Computed values

formula, symmetry, case, expt., functional, remark, top optical phonon [cm-1]
MgHg2ZnSe4, No. 25, -, -, MACE-MPA-0 (machine-learned potential), without LO-TO splitting, 280
AgIn3As2Se2, No. 115, -, -, PBEsol, without LO-TO splitting, 220
Zn2SnHfO6, No. 146, -, -, MACE-MPA-0 (machine-learned potential), without LO-TO splitting, 704
CZTSe (Cu2ZnSnSe4), No. 121, +1% (100) biaxial strain, "unstrained Cu2ZnSnSe4 (I-4): highest zone-centre phonon 236 cm⁻¹ (powder, Raman)", PET-MAD-S 1.6 (machine-learned potential), without LO-TO splitting, 214
CuPt-ordered Ga2PAs, No. 160, using the Al2PAs cell parameters, -, PBEsol, without LO-TO splitting, 344
cubic perovskite RbZnF3, Pm-3m, +0.5% biaxial strain in the (111) plane, -, PBE, without LO-TO splitting, 326
CdHgSe2, No. 156, -, -, PET-MAD-S 1.6 (machine-learned potential), without LO-TO splitting, 180
CaIn2Si2O8, No. 165, -, -, MACE-MPA-0 (machine-learned potential), without LO-TO splitting, 1052
TaNbAsSb, No. 7, -, -, PET-OMat-S (machine-learned potential), without LO-TO splitting, 283
LiAuO, Fddd, -, -, r2SCAN, without LO-TO splitting, 519
2H-tungsten diselenide, -, +2% (0001) biaxial strain, unstrained WSe2 (P63/mmc): highest zone-centre phonon 310 cm⁻¹ (resonant Raman scattering), GFN1-xTB (tight binding), without LO-TO splitting, 303
CsGaF4, No. 119, -, -, PBE, without LO-TO splitting, 589